{"formula": "ordered In₀.₆₂₅Ga₀.₃₇₅As", "sg": "C2/m", "xc": "HSE06", "formation energy [eV atom⁻¹]": -0.1}
{"formula": "AlInBi4Se8", "sg": "P2/m", "case": "-1% uniaxial strain along [100]", "xc": "r²SCAN", "theoretical band gap [eV]": 0.0}
{"formula": "C10H6In2F4N4", "sg": "C2/m", "xc": "HSE06+D3", "V/N [Å^3/atom]": 13}
{"formula": "Pb", "sg": "I4/mmm", "xc": "HSE06", "theoretical band gap [eV]": 0.0, "observed": "Pb (Fm-3m): band gap = 0 eV (a metal, no gap)"}
{"formula": "Ca₂UP₂O₁₀", "sg": "C2/m", "xc": "HSE06+BSE", "remark": "doubtful", "ground-state direct-exciton binding energy [eV]": 2.512, "E_opt (first bright exciton) [eV]": 3.175}
{"formula": "WV₂SnS₈", "sg": "P2/m", "xc": "r²SCAN+D3(BJ)", "net magnetic moment μ [μB/atom]": 0.2}
{"formula": "Ta₂Se₅", "sg": "Pmmn", "case": "-1% equibiaxial strain in (001)", "xc": "HSE06+D3", "theoretical band gap [eV]": 1.4}
{"formula": "Zr7Ni6", "sg": "R-3m", "xc": "optPBE-vdW", "V/N [Å^3/atom]": 17}
{"formula": "Y₅As", "sg": "R3̄m", "xc": "r²SCAN+D3(BJ)-ATM", "electronic density of states near the Fermi level (within about 0.2 eV) [states/eV per atom]": 1.270}
{"formula": "Pt₄Cu₃Al", "sg": "I4/mmm", "xc": "LAK", "electronic density of states near the Fermi level (within about 0.2 eV) [states/eV per atom]": 0.379}
{"formula": "Zr₄NbC₄", "sg": "I4/m", "xc": "HSE12s", "c33 [GPa]": 351.2, "c44 [GPa]": 109.6, "Hill-averaged Poisson ratio": 0.243, "aggregate compressional wave velocity VP [km s⁻¹]": 7.513, "aggregate shear-wave velocity VS [km s⁻¹]": 4.378, "Debye temperature from elastic constants [K]": 601.7}
{"formula": "Cd₂GeSe₄", "sg": "Ama2", "xc": "MACE-MPA-0 (machine-learned potential)", "aggregate shear-wave velocity VS [km s⁻¹]": 1.350, "Debye temperature from elastic constants [K]": 146.3}